Simulation summary

Calculations on trigonal PtSrTeO6 in P312 (-4.5% isotropic strain within the (0001) plane) with hybrid DFT (HSE06) yield a calculated E_g (direct) of 4.655 eV.
With vdW-DF2, we obtain for PdAuSb2 in P-3m1 an atomic volume of 25.7 Å³ per atom.
With DFT (r2SCAN), we obtain for orthorhombic InLaS3 in Pnma a static dielectric constant ε_0 of 23.1.
Calculations on rhombohedral HfHgI6 in R-3 with DFT-PBEsol yield an average electron effective mass of 1.11 m₀.
Calculations on trigonal AuLiAt2 in P3m1 with PET-MAD-S 1.6 (machine-learned potential) yield an atomic volume of 37.5 Å³ per atom.
Calculations on BaCaCuAl in R3m with SOGGA11 yield a D(E) averaged from about 0.2 eV below to about 0.2 eV above E_F of 0.907 states/eV per atom and a mean magnitude of the group velocity on the Fermi surface of 2.669 10⁵ m/s.
Calculations on orthorhombic Ni5CoNb2 in C222 with MACE-MPA-0 (machine-learned potential) yield a transverse sound velocity v_t of the polycrystalline aggregate of 3.432 km s⁻¹ and an elastic Debye temperature θ_D of 491.6 K.
With hybrid DFT (HSE06), we obtain for MgTa2O6 in P42/mnm (+1.5% biaxial strain in the (001) plane) a calculated E_g (direct) of 4.378 eV. When unstrained MgTa2O6 (P42/mnm) is measured, the band gap is 4.28 eV (absorption edge in optical transmission).